Computed values

## Fe<sub>4</sub>O<sub>11</sub>Sr<sub>4</sub> (space group Cmmm, no. 65)
r2SCAN+U results
volume: 12.2 Å3/atom
observed: volume = 12.17 Å³/atom (diffraction)

## Be<sub>2</sub>MgO<sub>6</sub>Te (space group R-3, no. 148)
DFT-r2SCAN results
magnetic moment per atom: 0.00 μB per atom

## B<sub>2</sub>Fe<sub>5</sub> (space group C2/c, no. 15)
DFT-PBE results
volume: 9.6 Å3/atom

## Rb2NiFeO4 (space group I-4)
DFT-PBE results
theoretical density: 4.29 g/cm3
energy above the convex hull of competing phases: 41 meV/atom
cohesion energy: 4.24 eV/atom

## SiH2F2 (space group P21/c)
r2SCAN+D3 results
formation energy: -1.67 eV/atom

## Rb2NiPdF6 (space group I4/mmm)
r2SCAN+U results
maximum local magnetic moment: 1.70 Bohr magnetons
magnetic polarization J: 0.00 T

## BBe<sub>2</sub>F<sub>2</sub>LiO<sub>3</sub> (space group P2<sub>1</sub>, no. 4)
DFT-HSE06 results
calculated E<sub>g</sub> (direct): 7.98 eV

## barium metasilicate (BaSiO<sub>3</sub>) (space group Pbcm, no. 57)
r2SCAN+rVV10 results
theoretical density: 4.99 g/cm3
energy above the convex hull of competing phases: 39 meV/atom
cohesion energy: 6.36 eV/atom
observed: BaSiO3 (P212121): density = 4.4 g/cm³ (given as specific gravity)

## cubic double perovskite CrO<sub>6</sub>RuSr<sub>2</sub>
DFT-r2SCAN results
volume: 11.7 Å3/atom

## AgBaTe<sub>3</sub>Y (space group Cmcm, no. 63)
r2SCAN+rVV10 results
volume: 32.0 Å3/atom
observed: volume = 31.42 Å³/atom (diffraction)

## AsAuBaEu (space group F-43m, no. 216)
DFT-PBE results
magnetic moment per atom: 1.75 μB per atom

## beryllium silicon nitride (BeSiN<sub>2</sub>) (space group P3m1, no. 156)
DFT-r2SCAN results
formation energy: -1.22 eV/atom

## BaGa2SiSe6 (space group P1)
r2SCAN+rVV10 results
volume: 26.2 Å3/atom

## CrRh<sub>2</sub>Sn (space group Fm-3m, no. 225)
DFT-r2SCAN results
bulk modulus K: 189 GPa

## Sr(OH)2·2H2O (space group C2)
r2SCAN+rVV10 results
magnetic moment per atom: 0.00 μB per atom

## rubidium hexafluorosilicate (Rb<sub>2</sub>SiF<sub>6</sub>) (space group P-3m1, no. 164)
r2SCAN+rVV10 results
formation energy: -3.46 eV/atom
observed: Rb2SiF6 (Fm-3m): formation enthalpy = -2838 kJ/mol (single crystal, 298 K)